| crystal | symmetry | case | experiment | theory | volume [Å³ per atom] |
|---|---|---|---|---|---|
| GeHfO4 | #65 | - | GeHfO4 (I41/a): volume 10.34 Å³/atom (diffraction) | GGA-PBE | 11.4 |
| MgZnGa4O8 | #216 | biaxially strained by +1.2% in the (110) plane | - | GFN1-xTB (tight binding) | 11.5 |
| Li4SrSe2I2 | #123 | [110] axis strained uniaxially by -1% | - | PET-OMAD-S (machine-learned potential) | 27.2 |
| rock-salt LaAs | - | [111] axis strained uniaxially by -0.5% | unstrained LaAs (Fm-3m): volume 29.09 Å³/atom (diffraction) | PET-OMAD-S (machine-learned potential) | 28.9 |